Calculated properties

beta-CdP$_{2}$ / RPBE / volume 24.8 Å³/atom; vs measured: volume 23.04 Å³/atom (diffraction)
ZnSe / LAK / volume 23.8 Å³/atom; vs measured: volume 22.55 Å³/atom (diffraction)
cubic NiS$_{2}$ / BEEF-vdW / volume 15.6 Å³/atom; vs measured: volume 15.32 Å³/atom (295 K, diffraction)
wurtzite-derived Zn$_{2}$PN$_{3}$ / optB86b-vdW / volume 10.6 Å³/atom
LiH$_{3}$Se$_{2}$O$_{6}$ [Pc] / AM05 / volume 11.2 Å³/atom; vs measured: volume 10.82 Å³/atom (diffraction)
Bi3O4Cl [C2/c] / vdW-DF2 / volume 20.9 Å³/atom; vs measured: volume 18.66 Å³/atom (293 K, diffraction)
calcite-type VBO$_{3}$ / PBE+D3 / volume 8.9 Å³/atom; vs measured: volume 8.64 Å³/atom (diffraction)
Bi$_{4}$O$_{9}$B$_{2}$ [P2$_{1}$/c] / RPBE (remark: it relaxed far from the starting structure) / volume 15.5 Å³/atom; vs measured: volume 13.55 Å³/atom (diffraction)
In$_{2}$La$_{2}$BaS$_{7}$ [Pbam] / revTPSS / volume 24.5 Å³/atom
Ba$_{4}$B$_{11}$O$_{20}$F [Cmc2$_{1}$] / vdW-DF-cx / volume 12.0 Å³/atom; vs measured: volume 12.04 Å³/atom (296 K, diffraction)
C15 Al$_{2}$Gd / r²SCAN+D3 / volume 20.1 Å³/atom
GaTi$_{2}$N MAX phase / HSE06 hybrid DFT / volume 12.8 Å³/atom
CuAlTe2 [I-42d] / DFT (PBEsol) / volume 26.9 Å³/atom
m-HfO$_{2}$ / PET-OMATPES (a learned potential that was trained on r²SCAN), at its own relaxed structure and not DFT's / volume 11.4 Å³/atom; vs measured: volume 11.53 Å³/atom (diffraction)
half-Heusler PdErSb / r2SCAN meta-GGA / volume 23.1 Å³/atom
geikielite (TiMgO$_{3}$) [R$\bar{3}$] / revPBE / volume 10.8 Å³/atom; vs measured: volume 10.26 Å³/atom (diffraction)
chalcopyrite AlAgS$_{2}$ / r²SCAN+D4 / volume 21.0 Å³/atom; vs measured: volume 20.80 Å³/atom (diffraction)
Cs$_{2}$W$_{3}$O$_{12}$Te [P6$_{3}$] / AM05 / volume 16.5 Å³/atom; vs measured: volume 16.03 Å³/atom (296 K, diffraction)
D022 Pd$_{3}$Ta [I4/mmm] / r2SCAN meta-GGA / volume 15.2 Å³/atom; vs measured: volume 15.01 Å³/atom (diffraction)
rhombohedral KIO3 [R3m] / revPBE (remark: it relaxed far from the starting structure) / volume 21.6 Å³/atom; vs measured: KIO3 (P1): volume 17.76 Å³/atom (diffraction)
K2S [Fm-3m] / HSE06 hybrid DFT / volume 34.0 Å³/atom; vs measured: volume 33.65 Å³/atom (diffraction)
K2B4O7 [P-1] / revPBE+D3 / volume 12.2 Å³/atom; vs measured: volume 11.92 Å³/atom (diffraction)
D022 VNi3 [I4/mmm] / AM05 / volume 10.7 Å³/atom; vs measured: volume 11.14 Å³/atom (diffraction)
millerite (NiS) [R3m] / r²SCAN+D4 / volume 13.4 Å³/atom; vs measured: volume 13.96 Å³/atom (diffraction)